2H-silicon carbide [#186], under biaxial strain of -0.5% in the (0001) plane by GFN1-xTB (tight binding) → volume 11.2 Å³/atom; vs measured: unstrained SiC (P63mc): volume = 10.34 Å³/atom (diffraction)